First-principles data

PBE+D3(BJ) predicts that rhombohedral Al2MgAs2 [No. 166] has a formation energy of -0.3 eV/atom. r2SCAN predicts that tetragonal HfNb2O6 [No. 136] has a volume of 12 Å³/atom. MACE-MPA-0 (machine-learned potential) gives YZrNO2 [Pmma] a volume of 14 Å³/atom. PBE gives tetragonal Ta2AgLaO7 [No. 119] (uniaxial strain ε = +1% along [110]) a theoretical band gap of 1.5 eV. PBEsol gives monoclinic Fe2Mn [No. 12] (biaxial ε_∥ = -0.75%, (001) plane) a volume of 10 Å³/atom. SevenNet-l3i5 (machine-learned potential) gives cubic Pd6ScNaO8 [No. 200] a volume of 12 Å³/atom. LAK gives monoclinic TaFeO2S2 [No. 10] (remark: doubtful: it includes the strain energy of another functional's geometry) a formation energy of -1.6 eV/atom. PBEsol gives orthorhombic AlMnF5 [No. 63] (ferromagnetic) a largest spin moment on one atom of 4.478 μB. In experiments on AlMnF5 (phase not stated), the ordered moment is 4.05 μB (for Mn, 1.2 K). vdW-DF-cx gives monoclinic NbTaO5 [No. 6] (uniaxial strain ε = -1.5% along [001]) a mean electron effective mass of 0.68 m_e. PET-OMat-S (machine-learned potential) gives rock salt thulium arsenide (remark: without LO-TO splitting) a highest zone-center phonon frequency of 152 cm-1. PBE predicts that hexagonal AgLaO2 [No. 187] has a density of states at the Fermi level of 0.048 states/eV per atom. PW91 predicts that D022 Pt3V has a net magnetic moment of 0.1 μB/atom. Experimentally, Pt3V (I4/mmm) has a saturation moment per atom of 0.025 μB (4.2 K, high-field magnetization to 150 kOe). LDA predicts that InGa3Al2N6 [Cm] (+1.5% biaxial strain in the (001) plane) has a longest distance from In to its first shell of neighbours of 2.126 Å and a strain normal to the (001) plane of -1.217 %. AM05 gives alpha-cesium lead bromide (biaxial ε_∥ = -0.75%, (001) plane) a volume of 42 Å³/atom. Measurements on unstrained CsPbBr3 (Pm-3m) find a volume of 40.45 Å³/atom (diffraction). LDA gives monoclinic ordered Sn0.5Ge0.5O2 [No. 14] (biaxial ε_∥ = +3%, (001) plane) a hole mass (harmonic mean over directions) of 3.319 m_e. r2SCAN predicts that WO3 [Pm-3m] (remark: doubtful) has a hole mass (harmonic mean over directions) of 1.645 m_e.